{"formula": "S", "sg": "C2/c", "case": "+4.5% shear strain between [010] and [001]", "xc": "r²SCAN+D3(BJ)", "hole mass (harmonic mean over directions) [m_e]": 0.454, "energy relative to the unstrained cell [meV/atom]": 1.845, "shear stress [GPa]": 0.533}
{"formula": "ordered Zr0.5Ti0.5Se1.5Te0.5", "sg": "Cm, monoclinic", "case": "under an applied pressure of 3 GPa", "xc": "TM", "density of states within about 0.2 eV of the Fermi level [states/eV per atom]": 0.223}
{"formula": "Ni2CoTa", "sg": "Amm2, orthorhombic", "case": "ε_biax = -1.5% in the (001) plane", "xc": "DFT-PBEsol", "volume [Å³/atom]": 11.5}
{"formula": "BaAg2GeSSe3", "sg": "Cm", "case": "-2.25% uniaxial strain along [100], other dimensions held", "xc": "hybrid DFT (HSE06)", "calculated band gap [eV]": 1.10}
{"formula": "LiLuRhSb", "sg": "F-43m", "xc": "r²SCAN+rVV10", "formation energy [eV/atom]": -0.91}
{"formula": "Al4GaLa2Si", "sg": "Amm2, orthorhombic", "xc": "DFT (r2SCAN)", "lattice constant a [Å]": 4.500, "lattice constant b [Å]": 6.656, "lattice constant c [Å]": 11.54, "density [g/cm³]": 4.648, "mean distance to the nearest neighbour [Å]": 2.808}
{"formula": "Ni3MnSc2", "sg": "Cmmm, orthorhombic", "xc": "DFT (r2SCAN)", "density of states within about 0.2 eV of the Fermi level [states/eV per atom]": 0.680, "spin polarisation near the Fermi level [%]": -24.87, "largest spin moment on one atom [μB]": 3.770}
{"formula": "ordered AgAl0.5Ga0.5Te2", "sg": "I-4, tetragonal", "xc": "DFT-PBEsol", "volume [Å³/atom]": 29.9}
{"formula": "W5Ti4", "sg": "I4/mmm, tetragonal", "case": "+1.2% uniaxial strain parallel to [100]", "xc": "DFT-PBEsol", "volume [Å³/atom]": 15.9}
{"formula": "GaMg", "sg": "C2/m, monoclinic", "case": "+0.8% uniaxial strain parallel to [001]", "xc": "DFT (r2SCAN)", "remark": "doubtful: the cells may differ in a second way, such as a distortion that only some of them made, so their differences needn't come from the stated change", "lattice constant a [Å]": 10.47, "lattice constant b [Å]": 3.093, "density [g/cm³]": 4.141, "mean distance to the nearest neighbour [Å]": 2.848, "shortest distance from Mg to its first shell of neighbours [Å]": 2.877, "longest distance from Mg to its first shell of neighbours [Å]": 3.356}
{"formula": "CdIr4Ca2Si3", "sg": "P-4m2, tetragonal", "xc": "DFT (r2SCAN)", "formation energy [eV/atom]": -0.75}
{"formula": "PtRuV2", "sg": "Cmmm, orthorhombic", "xc": "DFT (r2SCAN)", "lattice constant a [Å]": 7.171, "lattice constant b [Å]": 7.774, "lattice constant c [Å]": 3.954, "density [g/cm³]": 11.99, "mean distance to the nearest neighbour [Å]": 2.571}
{"formula": "TaLiS3", "sg": "Pnma, orthorhombic", "case": "+3% (010) biaxial strain, out-of-plane dimension fixed", "xc": "DFT-PBEsol", "calculated band gap [eV]": 0.58}
{"formula": "CrHfCN", "sg": "Fdd2", "xc": "DFT (r2SCAN)", "calculated band gap [eV]": 0.00}
{"formula": "Sb2S2Se", "sg": "Pnnm", "xc": "DFT (LDA)", "calculated band gap [eV]": 0.00, "measured": "Sb2S2Se (alloy, Pnma): band gap 1.42 eV (film, optical transmission)"}
{"formula": "Fe4Ga4C", "sg": "I4/mmm, tetragonal", "xc": "DFT-PBEsol", "density [g/cm³]": 8.049, "mean distance to the nearest neighbour [Å]": 2.090, "lattice constant a [Å]": 5.841, "lattice constant c [Å]": 6.220, "mean distance from the C site to its 2 nearest neighbours [Å]": 1.720}
{"formula": "AlFeBi2O6", "sg": "P4/mmm, tetragonal", "xc": "OFR2", "magnetic moment [μB/atom]": 0.10}
{"formula": "In5AlP4Sb2", "sg": "Cm, monoclinic", "xc": "DFT-PBEsol", "formation energy [eV/atom]": -0.16}
{"formula": "ScRu2BP", "sg": "Cmcm", "xc": "MACE-MPA-0 (machine-learned potential)", "volume [Å³/atom]": 14.4}
{"formula": "SrPbZrVO6", "sg": "F-43m", "xc": "DFT-PBEsol", "magnetic moment [μB/atom]": 0.10}
{"formula": "GaAg2Au2", "sg": "P4/mbm, tetragonal", "xc": "SG4", "formation energy [eV/atom]": -0.01}
{"formula": "SiBi4Te7", "sg": "P-3m1, trigonal", "xc": "r²SCAN+rVV10", "calculated band gap [eV]": 0.74}
{"formula": "Rb2GeBr3Cl2I", "sg": "Cm, monoclinic", "case": "ordered Cm structure with 50% unlike-atom pairs", "xc": "PET-MAD-S 1.6 (machine-learned potential)", "formation energy [eV/atom]": -1.40}
{"formula": "SnScO", "sg": "P4/nmm, tetragonal", "xc": "hybrid DFT (HSE06)", "calculated band gap [eV]": 0.00}